trigonal mercury zinc sulfide (HgZnS2) in P3m1 / Stillinger-Weber (force field) / shear modulus (Hill average): 28.10 GPa / Young's modulus (Hill average): 76.10 GPa / elastic constant C11: 130.3 GPa / elastic constant C12: 67.38 GPa / elastic constant C13: 63.95 GPa / elastic constant C33: 130.1 GPa
monoclinic cobalt nickel tin sulfide (CoNiSnS4) in Cm / MACE-MPA-0 (machine-learned potential) / shear modulus (Hill average): 22.41 GPa / Young's modulus (Hill average): 60.32 GPa
cubic perovskite PbSnO3, external pressure of 5 GPa / rVV10 / shear modulus (Hill average): 88.87 GPa / Young's modulus (Hill average): 227.8 GPa / elastic constant C11: 310.6 GPa / elastic constant C12: 105.1 GPa / elastic constant C44: 80.65 GPa
A-type Y2O3 in P-3m1 / PET-OMat-S (machine-learned potential) / shear modulus (Hill average): 40.52 GPa / Young's modulus (Hill average): 111.0 GPa / elastic constant C11: 242.3 GPa / elastic constant C12: 138.9 GPa / elastic constant C13: 98.11 GPa / elastic constant C33: 163.4 GPa; vs measured: Y2O3 (Ia-3): shear modulus = 69.6 GPa (ceramic, 298 K, extrapolated to zero porosity); Y2O3 (bixbyite, Ia-3): Young's modulus = 175 GPa
NiAs-type PtBi in P63/mmc / PET-OMat-S (machine-learned potential) / shear modulus (Hill average): 30.38 GPa / Young's modulus (Hill average): 83.26 GPa / elastic constant C11: 140.9 GPa / elastic constant C12: 89.84 GPa / elastic constant C13: 77.60 GPa / elastic constant C33: 198.3 GPa
tetragonal scandium yttrium aluminum nitride (ScY2AlN4) in P-42m / SevenNet-l3i5+D3(BJ) (machine-learned potential) / shear modulus (Hill average): 38.44 GPa / Young's modulus (Hill average): 105.1 GPa / elastic constant C11: 173.7 GPa / elastic constant C12: 110.7 GPa / elastic constant C13: 118.1 GPa / elastic constant C33: 147.4 GPa
BaTaO3 in Pm-3m / SevenNet-0 (machine-learned potential) / shear modulus (Hill average): 78.24 GPa / Young's modulus (Hill average): 203.4 GPa / elastic constant C11: 312.5 GPa / elastic constant C12: 97.74 GPa / elastic constant C44: 63.17 GPa
CoCuGaSb in Pmc21 / SevenNet-l3i5 (machine-learned potential) / shear modulus (Hill average): 18.37 GPa / Young's modulus (Hill average): 51.75 GPa
wurtzite HgTe, Cmc2₁ starting structure / optB88-vdW / shear modulus (Hill average): 9.73 GPa / Young's modulus (Hill average): 27.19 GPa / elastic constant C33: 72.44 GPa / elastic constant C44: 8.35 GPa / energy relative to the wurtzite structure: 0.00 meV/atom / transverse speed of sound in a polycrystal: 1.143 km/s; vs measured: HgTe (F-43m): shear modulus = 14.6 GPa (290 K, Hill average from single-crystal stiffnesses), Young's modulus = 39.4 GPa (290 K, Hill average from single-crystal stiffnesses)
rock-salt SnTe in Fm-3m / AM05 / shear modulus (Hill average): 30.80 GPa / Young's modulus (Hill average): 75.51 GPa / elastic constant C11: 134.2 GPa / elastic constant C12: 1.74 GPa / elastic constant C44: 17.40 GPa / Poisson's ratio (Hill average): 0.226; vs measured: shear modulus = 20.8 GPa (isotropic average of measured elastic constants), Young's modulus = 51.2 GPa (ultrasonic pulse echo), C11 = 112.5 GPa (298 K), C12 = 2.1 GPa (cubic, 293 K), C44 = 11.72 GPa (298 K), Poisson's ratio = 0.3 (ultrasonic pulse echo)
periclase (MgO) / PBE / shear modulus (Hill average): 120.0 GPa / Young's modulus (Hill average): 285.1 GPa / elastic constant C11: 275.1 GPa / elastic constant C12: 91.10 GPa / elastic constant C44: 143.3 GPa; vs measured: shear modulus = 130 GPa, Young's modulus = 315 GPa (ceramic, 298 K, typical value), C11 = 297.08 GPa (single crystal, 298 K), C12 = 95.36 GPa (single crystal, 298 K), C44 = 156 GPa (300 K)
orthorhombic tin silicide (SnSi7) in Pmm2 / GFN1-xTB (tight binding) / shear modulus (Hill average): 40.35 GPa / Young's modulus (Hill average): 104.2 GPa / Poisson's ratio (Hill average): 0.292 / Vickers hardness (empirical estimate): 6.092 GPa / longitudinal speed of sound in a polycrystal: 6.938 km/s / transverse speed of sound in a polycrystal: 3.761 km/s
trigonal Te / PBE / shear modulus (Hill average): 16.06 GPa / Young's modulus (Hill average): 38.94 GPa / elastic constant C11: 31.99 GPa / elastic constant C12: 7.72 GPa / elastic constant C13: 20.69 GPa; vs measured: shear modulus = 15.4 GPa, Young's modulus = 41.2 GPa (A8), C11 = 34.4 GPa (single crystal), C12 = 9.1 GPa (single crystal), C13 = 25 GPa (trigonal, adiabatic)
orthorhombic Al1 As2 Ga2 P1 in Imm2 / GFN1-xTB (tight binding) / shear modulus (Hill average): 32.14 GPa / Young's modulus (Hill average): 81.64 GPa / Poisson's ratio (Hill average): 0.270 / Vickers hardness (empirical estimate): 4.853 GPa / longitudinal speed of sound in a polycrystal: 4.913 km/s / transverse speed of sound in a polycrystal: 2.757 km/s
orthorhombic As1 Nb1 P1 V1 in Imm2 / PET-OMat-S (machine-learned potential) / shear modulus (Hill average): 89.49 GPa / Young's modulus (Hill average): 225.4 GPa / Poisson's ratio (Hill average): 0.259 / longitudinal speed of sound in a polycrystal: 6.474 km/s / transverse speed of sound in a polycrystal: 3.691 km/s / elastic Debye temperature: 486.9 K
spinel Si3N4 / PET-OMAD-S (machine-learned potential) / shear modulus (Hill average): 246.3 GPa / Young's modulus (Hill average): 584.8 GPa / energy relative to the P63/m structure: 73.49 meV/atom; vs measured: shear modulus = 247.5 GPa (cubic spinel (gamma), ceramic, Brillouin scattering), Young's modulus = 583.8 GPa (cubic spinel (gamma), ceramic, Brillouin scattering)
monoclinic La5 N4 P1 in C2/m / PET-MAD-S 1.6 (machine-learned potential) / shear modulus (Hill average): 53.96 GPa / Young's modulus (Hill average): 136.2 GPa
rock-salt InN / r²SCAN / shear modulus (Hill average): 106.3 GPa / Young's modulus (Hill average): 267.8 GPa / elastic constant C11: 289.1 GPa / elastic constant C12: 134.0 GPa / elastic constant C44: 131.3 GPa
Ir2GeSi in P21/m / PET-OMat-S (machine-learned potential) / shear modulus (Hill average): 75.36 GPa / Young's modulus (Hill average): 199.6 GPa / Poisson's ratio (Hill average): 0.325 / longitudinal speed of sound in a polycrystal: 4.697 km/s / transverse speed of sound in a polycrystal: 2.394 km/s / elastic Debye temperature: 321.6 K
Sc2GaN3 in Immm / MACE-MPA-0 (machine-learned potential) / shear modulus (Hill average): 114.2 GPa / Young's modulus (Hill average): 286.8 GPa
Hf2NCl in P-6m2 / PET-OMat-S (machine-learned potential) / shear modulus (Hill average): 77.19 GPa / Young's modulus (Hill average): 192.0 GPa / elastic constant C11: 310.3 GPa / elastic constant C12: 89.15 GPa / elastic constant C13: 47.53 GPa / elastic constant C33: 182.9 GPa
gamma-TiAl / PET-OMAD-S (machine-learned potential) / shear modulus (Hill average): 62.65 GPa / Young's modulus (Hill average): 157.2 GPa / elastic constant C11: 171.4 GPa / elastic constant C12: 59.02 GPa / elastic constant C13: 83.63 GPa / elastic constant C33: 168.0 GPa; vs measured: TiAl (γ, P4/mmm): shear modulus = 70.1 GPa, Young's modulus = 185 GPa (298 K)
cubic osmium oxide (OsO3) in Pm-3m / PET-MAD-S 1.6 (machine-learned potential) / shear modulus (Hill average): 129.3 GPa / Young's modulus (Hill average): 328.8 GPa / elastic constant C11: 561.1 GPa / elastic constant C12: 78.37 GPa / elastic constant C44: 82.86 GPa / Poisson's ratio (Hill average): 0.271
cubic CdZrO3 / PBEsol / shear modulus (Hill average): 62.06 GPa / Young's modulus (Hill average): 165.9 GPa / elastic constant C11: 328.1 GPa / elastic constant C12: 89.95 GPa / elastic constant C44: 38.85 GPa / Poisson's ratio (Hill average): 0.337